Computed values

formula & symmetry & system & method & remark & mean atomic volume [Å^3/atom] & measured \\
\hline
tetragonal zirconia & - & biaxially strained by +1.2% in the (001) plane & rigid-ion Morse (force field) & doubtful & 11.2 & unstrained ZrO2 (P42/nmc): volume = 11.13 Å³/atom (diffraction) \\
potassium nickel gallium fluoride (KNiGaF$_6$) & Imma, No. 74 & - & PBE+U & - & 15.2 & - \\